Compound; Space group; System; Method; Remark; Result; measured
GaSb; -; at 6 GPa; DFT (LDA); -; theoretical smallest direct gap 0.643 eV; GaSb (sphalerite, F-43m) at ambient pressure: band gap 0.7 eV
cubic BAs; -; -; DFT-PBE; -; theoretical band gap 1.26 eV; band gap 1.83 eV (zincblende, single crystal, UV-Vis transmission)
hexagonal SiC; P6₃/mmc; -; DFT-PBEsol; -; volume 8.3 Å³/atom; SiC (R3m): volume 10.33 Å³/atom (diffraction)
tetragonal IrS₂; P4₂/mnm; -; DFT (LDA); -; density of states within about 0.2 eV of the Fermi level 0.972 states/eV per atom; -
rock-salt NaBr; -; -; DFT-PBEsol; -; "lattice constant a 5.934 Å; density 3.270 g/cm³; mean distance to the nearest neighbour 2.967 Å; mean distance from Br to its 6 nearest neighbours 2.967 Å"; a = 5.96 Å (cubic, single crystal), density 3.2 g/cm³ (NaCl structure)
γ-TiAl; P4/mmm; -; DFT (LDA); -; "density of states within about 0.2 eV of the Fermi level 0.870 states/eV per atom; mean Fermi velocity 3.835 10⁵ m/s"; -
HfTa2C3; I4/mmm; -; DFT-PBEsol; without LO-TO splitting; highest zone-center phonon 653 cm-1; -
hexagonal YGa₂; P6/mmm; at 1 GPa; PET-OMat-S (machine-learned potential); -; volume 20.8 Å³/atom; YGa2 (P6/mmm) at ambient pressure: volume 21.10 Å³/atom (diffraction)
MoSi2-type Ti₂Pd; -; -1.5% biaxial strain in the (001) plane; DFT-PBEsol; -; volume 15.4 Å³/atom; unstrained Ti2Pd (I4/mmm): volume 16.00 Å³/atom (diffraction)
tetragonal Sc₂GaN₃; I4/mmm; -; DFT (LDA); doubtful: the gap is so narrow that the bands may be inverted; hole mass (harmonic mean over directions) 0.339 m_e; -
LiBSiO4; I-4; -; DFT-PBEsol; without LO-TO splitting; highest zone-center phonon 976 cm-1; -
CaF2-type NiSi₂; -; at 2 GPa; DFT-PBEsol; -; "lattice constant a 5.367 Å; density 4.935 g/cm³; mean distance to the nearest neighbour 2.324 Å; shortest distance from Ni to its first shell of neighbours 2.324 Å; longest distance from Ni to its first shell of neighbours 2.324 Å; change in volume -1.216 %"; "NiSi2 (cubic, Fm-3m) at ambient pressure: density 4.83 g/cm³ (298 K); NiSi2 (fluorite, Fm-3m) at ambient pressure: a = 5.395 Å"
AlAs; -; -2.4% biaxial strain in the (110) plane; WC; -; hole mass (harmonic mean over directions) 0.245 m_e; -
tetragonal TiTa₂VC₄; P4/mmm; -; SCAN; -; density of states within about 0.2 eV of the Fermi level 0.391 states/eV per atom; -
hexagonal Li₃P; P6₃/mmc; -2% biaxial strain in the (0001) plane; DFT-PBEsol; doubtful; volume 13.8 Å³/atom; unstrained Li3P (P63/mmc): volume 14.63 Å³/atom (167 K, diffraction)
zircon-type LuVO₄; -; at 6 GPa; DFT-PBEsol; -; theoretical smallest direct gap 2.911 eV; LuVO4 (I41/amd) at ambient pressure: band gap 3.79 eV (normal-incidence reflectance maximum)